DFT results

- UO [Fm-3m]: SCAN volume 14.0 Å³/atom; vs lab value: volume = 14.89 Å³/atom (diffraction)